DFT results

| formula | space group | system | experiment | functional | remark | result |
|---|---|---|---|---|---|---|
| ordered TiS0.5Se0.5Te | P3m1, No. 156 | - | - | HSE06+D3(BJ) | - | electronic density of states near the Fermi level (within about 0.4 eV) 0.311 states/eV per atom |
| monoclinic Fr$_{2}$Tl$_{2}$I$_{3}$Br | Pm, no. 6 | - | - | HSE06 | - | calculated VBM–CBM gap 3.76 eV |
| PbSnSeS | Pmm2 | +2% biaxial strain in the (100) plane | - | r2SCAN+rVV10+SOC | - | E$_{strained}$ − E$_{unstrained}$ 5.653 meV/atom; ⟨σ$_{∥}$⟩ (tension positive) 1.598 GPa |
| orthorhombic TiNi$_{5}$ intermetallic | Cmmm, no. 65 | -1% [001] uniaxial strain | - | r2SCAN+rVV10 | - | cell volume per atom 10.9 Å^3/atom |
| tetragonal CoNi$_{4}$Al$_{5}$ intermetallic | P4/mmm, no. 123 | - | - | r2SCAN | - | electronic density of states near the Fermi level (within about 0.2 eV) 0.427 states/eV per atom |
| tetragonal Mg$_{2}$LaPtGa intermetallic | I4mm, no. 107 | - | - | PET-MAD-S 1.6 (machine-learned potential) | - | lowest optical phonon frequency at Γ (imaginary shown as negative) 60.76 cm-1 |
| monoclinic gallium aluminum arsenide Ga$_{2}$Al$_{3}$As$_{5}$ | Cm, no. 8 | -0.8% [100] uniaxial strain | - | PBEsol | without LO-TO splitting | highest phonon wavenumber at q = 0 (without LO–TO splitting) 366 cm-1 |
| orthorhombic CuAl$_{7}$ intermetallic | Pmmm, no. 47 | - | - | r2SCAN | - | λ$_{ep}$ 0.420; electron MFP at 300 K 17.17 nm |
| Ga3Al2As4Sb | R3m | - | - | r2SCAN | doubtful | average electron effective mass 0.07 m_0 |
| trigonal Zn$_{2}$STe | P3m1, no. 156 | (11$\bar{2}$0) in-plane biaxial strain of +2.4% | - | r2SCAN | without LO-TO splitting | highest phonon wavenumber at q = 0 (without LO–TO splitting) 313 cm-1 |
| trigonal cesium rubidium tungsten fluoride CsRbWF$_{6}$ | P3m1, no. 156 | - | - | r2SCAN | - | formation energy per atom -2.79 eV atom⁻¹ |
| trigonal cesium mercury indium chloride CsHgInCl$_{6}$ | P312, no. 149 | - | - | LDA | - | cell volume per atom 31.9 Å^3/atom |
| ScZr3Sn2 | P-4m2 | - | - | vdW-DF-C09 | doubtful: it includes the strain energy of another functional's geometry | formation energy per atom -0.49 eV atom⁻¹ |
| beta-Ga2O3 | C2/m | - | optical gap = 4.92 eV (the energy of the lowest exciton, at an unstated temperature, by spectroscopic ellipsometry, on a single crystal) | PBE0 | - | calculated VBM–CBM gap 4.90 eV |
| hexagonal Ti$_{2}$NbC$_{2}$Si | P$\bar{6}$m2, no. 187 | - | - | MS-B86bl | - | cell volume per atom 12.3 Å^3/atom |
| rhombohedral cadmium lead telluride Cd$_{6}$PbTe$_{7}$ | R3m, no. 160 | - | - | PET-OMat-S (machine-learned potential) | - | cell volume per atom 37.9 Å^3/atom |
| triclinic InPS$_{3}$Se | P1, no. 1 | +1.5% [001] uniaxial strain | - | PET-OMAD-S+D3(BJ) (machine-learned potential) | - | E$_{strained}$ − E$_{unstrained}$ 0.617 meV/atom; uniaxial stress (tension positive) 0.579 GPa |
| tetragonal lanthanum palladium zinc germanide LaPdZnGe$_{2}$ | I$\bar{4}$m2, no. 119 | - | - | SevenNet-l3i5 (machine-learned potential) | - | cell volume per atom 19.7 Å^3/atom |
| Ti | P6/mmm | -0.75% uniaxial strain along [0001] | - | LDA | - | lowest optical phonon frequency at Γ (imaginary shown as negative) 139.3 cm-1 |
| triclinic indium tin bismuth telluride In$_{5}$SnBi$_{3}$Te | P1, no. 1 | - | - | LDA | doubtful: it includes the strain energy of another functional's geometry | formation energy per atom -0.03 eV atom⁻¹ |
| trigonal GaAl$_{3}$As$_{2}$Sb$_{2}$ | P3m1, no. 156 | - | - | PBEsol | - | lowest optical phonon frequency at Γ (imaginary shown as negative) 41.44 cm-1 |
| La2O2Se | I4/mmm | +0.5% biaxial strain in the (001) plane | - | PBEsol | - | lowest optical phonon frequency at Γ (imaginary shown as negative) 72.93 cm-1; average κ$_{L}$ at 300 K 8.263 W/m-K; lattice thermal conductivity perpendicular to the c axis at 300 K 10.27 W/m-K; c-axis κ$_{lat}$ at 300 K 4.250 W/m-K; average κ$_{L}$ at 300 K (isotopically pure) 8.418 W/m-K |
| hexagonal magnesium nitride Mg$_{3}$N$_{2}$ | P6$_{3}$/mmc, no. 194 | -2.25% biaxial strain parallel to (0001), zero out-of-plane strain | - | r2SCAN | - | lowest optical phonon frequency at Γ (imaginary shown as negative) 142.0 cm-1 |
| monoclinic mercury zinc telluride Hg$_{3}$ZnTe$_{4}$ | Pm, no. 6 | -2.4% [100] uniaxial strain | - | PBEsol | - | cell volume per atom 32.4 Å^3/atom |
| monoclinic SrCu$_{2}$Ga intermetallic | C2/m, no. 12 | - | - | mBEEF | - | formation energy per atom -0.33 eV atom⁻¹ |
| orthorhombic rubidium carbide RbC | Immm, no. 71 | - | - | HSE06 | - | density ρ 2.644 g/cm3; mean distance to the closest neighbouring atom 2.213 Å; unit-cell edge length a 5.040 Å; unit-cell parameter b 6.284 Å; cell parameter along the c axis 7.732 Å; average nearest-neighbor distance at the 6-coordinate Rb site 3.216 Å |
| hexagonal Sr$_{2}$Zn$_{3}$Al intermetallic | P$\bar{6}$m2, no. 187 | - | - | LDA | - | cell volume per atom 23.5 Å^3/atom |
| cubic Ti$_{6}$ZnAl intermetallic | Pm$\bar{3}$, no. 200 | - | - | HSEsol | - | lowest optical phonon frequency at Γ (imaginary shown as negative) 158.1 cm-1 |
| cubic Cs$_{2}$CdGeCl$_{6}$ | Fm$\bar{3}$m, no. 225 | - | - | PBEsol | - | cell volume per atom 28.5 Å^3/atom |
| Fe2Zn2OS3 | C222 | - | - | PBEsol | - | cell volume per atom 15.7 Å^3/atom |
| monoclinic lanthanum bismuth oxide La$_{3}$BiO$_{3}$ | C2/m, no. 12 | - | - | HISS | - | calculated VBM–CBM gap 1.25 eV |
| rhombohedral BiOF | R$\bar{3}$m, no. 166 | - | - | PBEsol | - | lowest optical phonon frequency at Γ (imaginary shown as negative) 61.08 cm-1 |